DFT results

Task: estimate the GW (G₀W₀@r2SCAN) result for w-BN (#186).
Answer: theoretical max. energy gap near EF 6.631 eV and theoretical HOMO-LUMO gap 6.631 eV
Measurements on BN (h-BN, P63/mmc) find a band gap of 5.97 eV (approximate).

Q: What does rVV10 give for AlSCl (#11)?
A: The theoretical max. energy gap near EF is 3.698 eV and the theoretical HOMO-LUMO gap is 3.698 eV.

Q: What does hybrid DFT (HSE06) give for Ru incorporated on the Cu sublattice (Ru_Cu) in chalcopyrite CuAlSe2 (1 in 8)?
A: The theoretical max. energy gap near EF is 1.858 eV, the theoretical HOMO-LUMO gap is 1.858 eV, the net spin magnetisation per cell is 3 μ_B and the largest on-site spin moment is 2.162 μ_B.
As measured, undoped CuAlSe2 (I-42d) has a band gap of 2.67 eV (direct).

Q: What does DFT (LDA) give for tungsten molybdenum telluride (W2MoTe6) (#156)?
A: The theoretical max. energy gap near EF is 0.864 eV and the theoretical HOMO-LUMO gap is 0.864 eV.

Q: What does hybrid DFT (HSE06) give for Zr incorporated on the Hf sublattice (Zr_Hf) (14-fold site) in intermetallic Hf2Pt (#227) (1 in 16)?
A: The theoretical max. energy gap near EF is 0.358 eV and the theoretical HOMO-LUMO gap is 0.358 eV.

Q: What does optB88-vdW give for Ru incorporated on the W sublattice (Ru_W) in tungsten oxide (WO3) (#60) (1 in 8) (remark: doubtful: the moment doesn't fit the electron count, so bands are partly filled on this k-mesh)?
A: The theoretical max. energy gap near EF is 0.222 eV and the theoretical HOMO-LUMO gap is 0.000 eV.
Measurements on undoped WO3 (monoclinic) find a band gap of 2.6 eV (approximate value).

Task: estimate the optPBE-vdW result for N incorporated on the O sublattice (N_O) (3-fold site) in a sheet of MnTeMoO6 (1 in 24) (remark: not the ground state).
Answer: theoretical max. energy gap near EF 0.309 eV and theoretical HOMO-LUMO gap 0.255 eV

Q: What does hybrid DFT (HSE06) give for V2SiO5 (#141)?
A: The theoretical max. energy gap near EF is 2.282 eV, the theoretical HOMO-LUMO gap is 2.282 eV and the largest on-site spin moment is 1.676 μ_B.

Task: estimate the r2SCAN+rVV10 result for a neutral Ca vacancy (V_Ca) (site 2 of 2) in calcium manganese tin selenide (Ca2MnSnSe4) (#10) (32-atom cell) (remark: doubtful: the moment doesn't fit the electron count, so bands are partly filled on this k-mesh).
Answer: theoretical max. energy gap near EF 1.368 eV and theoretical HOMO-LUMO gap 0.000 eV

Task: estimate the r2SCAN+D4 result for a neutral As vacancy (V_As) (next to 3 Al and 1 Ga) in GaAl3PAs3 (#156) (32-atom cell) (remark: doubtful: the moment doesn't fit the electron count, so bands are partly filled on this k-mesh).
Answer: theoretical max. energy gap near EF 0.282 eV and theoretical HOMO-LUMO gap 0.000 eV

Task: estimate the DFT-PBEsol result for Ga incorporated on the Pd sublattice (Ga_Pd) in palladium lead fluoride (PdPbF6) (#166) (1 in 4).
Answer: theoretical max. energy gap near EF 1.689 eV and theoretical HOMO-LUMO gap 0.000 eV

Q: What does hybrid DFT (HSE06) give for Lu incorporated on the Ta sublattice (Lu_Ta) in barium lanthanum tantalum oxide (Ba2LaTaO6) (#148) (1 in 4)?
A: The theoretical max. energy gap near EF is 4.061 eV, the theoretical HOMO-LUMO gap is 0.000 eV and the largest on-site spin moment is 0.283 μ_B.

Q: What does hybrid DFT (HSE06) give for In3Ga2P4As (#119)?
A: The theoretical max. energy gap near EF is 1.375 eV and the theoretical HOMO-LUMO gap is 1.375 eV.

Q: What does hybrid DFT (HSE06) give for a neutral Se vacancy (V_Se) (site 1 of 4) in KLaSiSe4 (#4) (28-atom cell)?
A: The theoretical max. energy gap near EF is 2.603 eV and the theoretical HOMO-LUMO gap is 2.603 eV.

Task: estimate the r2SCAN+D3(BJ)-ATM result for a neutral S-on-Te antisite (next to 1 Mg and 3 Zn) in MgZn3STe3 (Amm2) (32-atom cell).
Answer: theoretical max. energy gap near EF 0.944 eV and theoretical HOMO-LUMO gap 0.944 eV

Task: estimate the EV93 result for yttrium scandium aluminum nitride (Y2Sc4AlN7) (#166).
Answer: theoretical max. energy gap near EF 0.266 eV and theoretical HOMO-LUMO gap 0.266 eV

Task: estimate the DFT-PBEsol result for magnesium niobium oxide (Mg2Nb2O7) (#2).
Answer: theoretical max. energy gap near EF 3.389 eV and theoretical HOMO-LUMO gap 3.389 eV

Task: estimate the DFT (r2SCAN) result for indium gallium aluminum arsenide (In3GaAl2As6) (#8).
Answer: theoretical max. energy gap near EF 0.849 eV and theoretical HOMO-LUMO gap 0.849 eV

Q: What does hybrid DFT (HSE06) give for Se substituting for Ag in delafossite AgInO2 (R-3m) (1 in 16) (remark: doubtful)?
A: The theoretical max. energy gap near EF is 0.750 eV and the theoretical HOMO-LUMO gap is 0.750 eV.
Measurements on undoped AgInO2 (α, delafossite, R-3m) find a band gap of 1.92 eV.

Task: estimate the CAM-B3LYP result for cinnabar HgTe.
Answer: theoretical max. energy gap near EF 3.886 eV and theoretical HOMO-LUMO gap 3.886 eV
Measurements on HgTe (zincblende, F-43m) find a band gap of 0.0 eV (298 K, zero-gap, direct).

Task: estimate the hybrid DFT (HSE06) result for Ba incorporated on the Sr sublattice (Ba_Sr) (6-fold site) in strontium ruthenium silver oxide (Sr2RuAgO6) (#146) (1 in 8).
Answer: theoretical max. energy gap near EF 0.891 eV, theoretical HOMO-LUMO gap 0.891 eV, net spin magnetisation per cell 4 μ_B and largest on-site spin moment 1.564 μ_B

Q: What does WC give for neutral antisite Al on the Ga sublattice (Al_Ga) in gallium aluminum phosphide (GaAl7P8) (#156) (64-atom cell)?
A: The theoretical max. energy gap near EF is 1.636 eV and the theoretical HOMO-LUMO gap is 1.636 eV.

Task: estimate the LAK result for Ga substituting for Zn in BeZnS2 (I-42d) (1 in 8).
Answer: theoretical max. energy gap near EF 2.824 eV and theoretical HOMO-LUMO gap 0.000 eV

Task: estimate the HISS result for Ge incorporated on the Zn sublattice (Ge_Zn) (site 1 of 2) in zinc tantalum oxide (Zn3Ta2O8) (#15) (1 in 6).
Answer: theoretical max. energy gap near EF 4.268 eV and theoretical HOMO-LUMO gap 4.268 eV
When undoped Zn3Ta2O8 (C2/c) is measured, the band gap is 4.5 eV (powder, UV-Vis diffuse reflectance).

Q: What does DFT-PBEsol give for SnZrGe2O7 (#5)?
A: The theoretical max. energy gap near EF is 2.821 eV and the theoretical HOMO-LUMO gap is 2.821 eV.

Task: estimate the PBEsol+SOC result for Na incorporated on the Hf sublattice (Na_Hf) in HfSiO4 (#141) (1 in 6) (remark: doubtful: the moment doesn't fit the electron count, so bands are partly filled on this k-mesh).
Answer: theoretical max. energy gap near EF 4.565 eV and theoretical HOMO-LUMO gap 0.000 eV
When undoped HfSiO4 (amorphous) is measured, the band gap is 6.0 eV.

Q: What does hybrid DFT (HSE06) give for a neutral F vacancy (next to 1 Ca, 8 F, 2 La and 1 Na) in NaCaLaF6 (P3) (27-atom cell)?
A: The theoretical max. energy gap near EF is 6.466 eV, the theoretical HOMO-LUMO gap is 1.682 eV, the net spin magnetisation per cell is 1 μ_B and the largest on-site spin moment is 0.066 μ_B.

Task: estimate the DD-r2SCANH result for indium gallium aluminum phosphide (InGa2AlP4) (#38).
Answer: theoretical max. energy gap near EF 2.179 eV and theoretical HOMO-LUMO gap 2.179 eV

Q: What does DFT-PBEsol give for In3Al2P3Sb2 (#8)?
A: The theoretical max. energy gap near EF is 0.460 eV and the theoretical HOMO-LUMO gap is 0.460 eV.

Task: estimate the hybrid DFT (HSE06) result for S incorporated on the P sublattice (S_P) (site 2 of 5) in In4Ga2P5As (#8) (1 in 15).
Answer: theoretical max. energy gap near EF 1.246 eV and theoretical HOMO-LUMO gap 0.000 eV

Q: What does TASK give for Mo incorporated on the Zr sublattice (Mo_Zr) (8-fold site) in Zr3GeO8 (#121) (1 in 6)?
A: The theoretical max. energy gap near EF is 1.361 eV and the theoretical HOMO-LUMO gap is 1.361 eV.

Task: estimate the DFT-PBEsol result for Nb incorporated on the Cr sublattice (Nb_Cr) (site 2 of 2) in scandium silver chromium oxide (ScAgCr2O8) (#119) (1 in 6).
Answer: theoretical max. energy gap near EF 0.457 eV and theoretical HOMO-LUMO gap 0.000 eV